DFT results

SOGGA run on lead tin telluride Pb₇SnTe₈ (Fm3̄m, no. 225) finished: bulk modulus = 47 GPa
vdW-DF-cx run on Ta₄Co₃Ni intermetallic (Amm2, no. 38) finished: calculated band gap = 0.00 eV
PBEsol+U run on Ta2MoO8 (Cmm2) finished: volume = 13.8 Å³/atom
DFT (r2SCAN) run on MnF2 (P4/nbm) finished: magnetic moment = 0.00 μB/atom
DFT-PBEsol run on UNi2P2 (I4/mmm), +1.5% uniaxial strain along [110] finished: magnetic moment = 0.35 μB/atom
hybrid DFT (HSE06) run on CsK₂AsO₄ (I4̄2m, no. 121), +1% uniaxial strain along [110], other dimensions held finished: calculated smallest direct gap = 5.165 eV, hole mass (harmonic mean over directions) = 3.885 m_e, energy relative to the unstrained cell = 0.153 meV/atom, uniaxial stress, positive in tension = 0.448 GPa
DFT-PBEsol run on Al₃Sb₂Se (Immm, no. 71) finished: formation energy = -0.18 eV/atom
evGW0@r²SCAN run on NaBaTiBiO₆ (F4̄3m, no. 216), +1% biaxial strain in the (001) plane finished: calculated band gap = 2.60 eV
hybrid DFT (HSE06) run on Rb₂SnH₅F (I4mm, no. 107) finished: calculated band gap = 2.96 eV
OFR2 run on Cd₃SnS₃Te (Amm2, no. 38) (remark: doubtful: it includes the strain energy of another functional's geometry) finished: formation energy = -0.48 eV/atom
DFT-PBEsol run on magnesium lanthanum iron antimonide MgLaFe₂Sb₂ (P3̄m1, no. 164) finished: density of states within about 0.2 eV of the Fermi level = 1.164 states/eV per atom, largest spin moment on one atom = 1.807 μB
rev-vdW-DF2 run on CrFe2Ni5 (I4/mmm) (remark: doubtful: it includes the strain energy of another functional's geometry) finished: formation energy = -0.01 eV/atom
DFT-PBEsol run on MoRuCo intermetallic (Amm2, no. 38), -0.5% biaxial strain in the (001) plane finished: volume = 12.7 Å³/atom
DFT-PBEsol run on RbCrSe2O8 (P-3), on the lattice of RbCrS2O8 finished: magnetic moment = 0.25 μB/atom
DFT-PBEsol run on PbHg4S5 (I4/mmm), at 2 GPa finished: volume = 20.9 Å³/atom
BEEF-vdW run on NiAs-type TiTe finished: calculated band gap = 0.00 eV
HSE12 run on strontium nickel zinc germanide Sr₂Ni₃ZnGe₄ (P4̄m2, no. 115) finished: volume = 17.8 Å³/atom
DFT (r2SCAN) run on ScMnGe (Pnma) (remark: not the ground state) finished: bulk modulus = 90 GPa
vdW-DF-C09 run on Nb₆Ni₃Pt intermetallic (Amm2, no. 38), at 8 GPa finished: density of states within about 0.2 eV of the Fermi level = 0.699 states/eV per atom
r²SCAN+SOC run on Hf₃Pd intermetallic (Pm3̄n, no. 223) finished: density of states within about 0.2 eV of the Fermi level = 1.119 states/eV per atom
MACE-MPA-0 (machine-learned potential) run on CaZrO3 (R-3c) finished: elastic constant C11 = 261.6 GPa, elastic constant C12 = 153.0 GPa, elastic constant C13 = 91.60 GPa, elastic constant C33 = 205.7 GPa, elastic constant C44 = 0.58 GPa
CHGNet 0.3.0 (machine-learned potential) run on Cu₄ZnCdGe₂S₂Se₆ (Cm, no. 8) finished: volume = 22.3 Å³/atom
AM05 run on YRu4Sn6 (I-42m) finished: density of states within about 0.4 eV of the Fermi level = 0.582 states/eV per atom
PET-MAD-S 1.6+D3(BJ) (machine-learned potential) run on HfGeN₂O (Cc, no. 9), -0.5% biaxial strain in the (001) plane finished: energy relative to the unstrained cell = 0.393 meV/atom, mean in-plane stress, positive in tension = -0.739 GPa
hybrid DFT (HSE06) run on cesium yttrium manganese chloride CsYMnCl₆ (P312, no. 149) finished: lattice constant a = 6.812 Å, lattice constant c = 7.759 Å, density = 2.606 g/cm³, mean distance to the nearest neighbour = 2.676 Å
r²SCAN+D3(BJ) run on Zr₄S₂Se₅Te (P3m1, no. 156), -1% biaxial strain in the (0001) plane finished: volume = 25.0 Å³/atom
PET-MAD-S 1.6 (machine-learned potential) run on Cu₂CdSiS₂Se₂ (C2, no. 5) finished: formation energy = -0.57 eV/atom
HSE06+D3 run on hafnium titanium selenide Hf₂TiSe₆ (C2/m, no. 12), -0.5% uniaxial strain along [010] finished: volume = 24.4 Å³/atom
hybrid DFT (HSE06) run on CrSBr (Pmmn, no. 59) finished: largest spin moment on one atom = 2.857 μB [measured: ordered moment = 3.09 μB (orthorhombic FeOCl-type, for Cr, 1.8 K, neutron powder diffraction)]
PET-OMat-S (machine-learned potential) run on RuRhNiCu intermetallic (Cmm2, no. 35) finished: lowest optical phonon at the zone centre (negative if imaginary) = -123.8 cm⁻¹
DFT (LDA) run on Ga₆As₃P₂Sb (Cm, no. 8), +3% uniaxial strain along [001] finished: reflectance at 589 nm = 44.28 %, refractive index at 193 nm = 0.968, extinction coefficient at 193 nm = 2.436
SCAN run on C₁₄H₈Fe₂N₆O₄S₄ (P1̄, no. 2), at 6 GPa finished: magnetic moment = 0.05 μB/atom